At the DFT (PBE) level, ordered Sn₀.₇₅Si₀.₂₅O₂ (space group R-3) shows a lowest optical phonon at the zone centre (negative if imaginary) of 96.74 cm⁻¹.

According to Tersoff (force field), 8H-SiC (ε_biax = +2% in the (0001) plane) has an energy relative to the unstrained cell of 14.69 meV/atom and a mean in-plane stress, positive in tension of 10.95 GPa.

According to DFT (PBE), cubic SrNbO₃ has a volume of 13.4 Å³ per atom. Experiment gives SrNbO3 (Pnma) a volume of 13.07 Å³/atom (diffraction).

According to PET-OMat-S (machine-learned potential), Fe₃Co₂Ni (space group P-3m1) has an elastic constant C11 of 281.1 GPa, an elastic constant C12 of 131.5 GPa, an elastic constant C13 of 89.99 GPa, an elastic constant C33 of 323.5 GPa and an elastic constant C44 of 37.01 GPa.

According to PBE0, BiTeCl (space group P6₃mc) (+1.6% biaxial (0001) strain at constant perpendicular cell length) has a computed band gap of 2.31 eV. Experimentally, BiTeCl (P63mc) has a band gap of 0.77 eV (an absorption edge that doping may raise slightly, at 5 K, by infrared transmission, on thin flakes).

According to MACE-MPA-0 (machine-learned potential), Li₂TaNbO₆ (space group Pmm2) has a volume of 13.0 Å³ per atom.

At the rigid-ion Morse (force field) level, AlSc3O6 (space group R3) (+3% uniaxial strain along [0001]) shows an energy relative to the unstrained cell of 7.606 meV/atom and a uniaxial stress, positive in tension of 7.566 GPa.

According to DFT-LDA, Sc4CN3 (space group Pm-3m) has a density of states within about 0.2 eV of the Fermi level of 0.233 states/eV per atom, a shear modulus (Hill average) of 147.4 GPa, a Young's modulus (Hill average) of 357.6 GPa, an elastic constant C11 of 408.3 GPa, an elastic constant C12 of 107.8 GPa and an elastic constant C44 of 145.5 GPa.

At the DFT (PBE) level, a 2D sheet of GeS (uniaxial ΔL/L_0 = +0.8% along the in-plane direction orthogonal to a shortest lattice vector) shows an ionization energy of 4.54 eV.

According to DFT (PBEsol), ordered Mg₀.₁₂₅Zn₀.₈₇₅Se (space group Pm) has a computed smallest direct gap of 1.356 eV.

According to vdW-DF-cx, tetragonal GeS2 (space group I-42d) has an elastic constant C33 of 52.23 GPa, an elastic constant C44 of 32.23 GPa, a Poisson's ratio (Hill average) of 0.223, a longitudinal speed of sound in a polycrystal of 3.839 km/s, a transverse speed of sound in a polycrystal of 2.293 km/s and an elastic Debye temperature of 267.2 K. As measured, GeS2 (amorphous) has a Debye temperature of 170 K (low-temperature limit).

According to DFT (PBEsol), Hf₃ZrCN₃ (space group Pm) (+0.8% [100] uniaxial strain) has a volume of 11.7 Å³ per atom.

According to DFT (PBEsol), ScVCu₂ (space group P4/mmm) has a computed band gap of 0.00 eV.

At the Stillinger-Weber (force field) level, Cd₃Hg₃Zn₂Se₈ (space group Cmm2) shows a shear modulus (Hill average) of 25.94 GPa, a Young's modulus (Hill average) of 67.49 GPa, a Poisson's ratio (Hill average) of 0.301, a longitudinal speed of sound in a polycrystal of 3.701 km/s, a transverse speed of sound in a polycrystal of 1.976 km/s and an elastic Debye temperature of 220.2 K.

At the DFT (PBE) level, HfZr₂TiSi₈ (space group Cm) shows a shortest distance from Zr to its first shell of neighbours of 2.702 Å and a longest distance from Zr to its first shell of neighbours of 3.016 Å.

At the revPBE level, Ca₂AgSn (space group Amm2) (ε_biax = +2.4% in the (100) plane) (remark: doubtful: the k-mesh, or the interpolation on it, may be too coarse) shows a density of states within about 0.2 eV of the Fermi level of 0.561 states/eV per atom and a mean Fermi velocity of 4.227 10⁵ m/s.

At the r2SCAN meta-GGA level, TaWSi₂ (space group R-3m) shows a density of 10.76 g/cm³, a mean distance to the nearest neighbour of 2.516 Å, a lattice constant a of 3.594 Å, a lattice constant c of 17.42 Å and a mean distance from the W site to its 6 nearest neighbours of 2.499 Å.

According to DFT (PBE), Sc2O2Se (space group I4/mmm) has an electron effective mass of 2.93 electron masses.

According to PET-OMat-S (machine-learned potential), Pb₃Ge₂Te₅ (space group R-3m) (ε_biax = -1% in the (10-10) plane) has an energy relative to the unstrained cell of 1.374 meV/atom and a mean in-plane stress, positive in tension of -0.706 GPa.

According to DFT (PBEsol), ordered Mg₀.₂₅Zn₀.₇₅O (space group Cm) (at p = 5 GPa) has a lattice constant a of 11.66 Å, a lattice constant b of 3.223 Å, a lattice constant c of 5.548 Å, a density of 5.149 g/cm³, a mean distance to the nearest neighbour of 1.947 Å and a shortest distance from Zn to its first shell of neighbours of 1.946 Å.

At the PW91 level, ZnTlAlO₄ (space group R3m) shows a volume of 12.3 Å³ per atom.

At the DFT (PBE) level, ordered Nb₀.₅Ta₀.₅Si (space group Pmm2) (at p = 2.5 GPa) shows a volume of 15.6 Å³ per atom.

At the DFT (PBE) level, antiperovskite MgCCo3 (space group Pm-3m) shows a magnetic moment of 0.21 μB per atom.

According to DFT (PBEsol), K₅AgTe₃ (space group P-62m) has a formation energy of -0.76 eV per atom.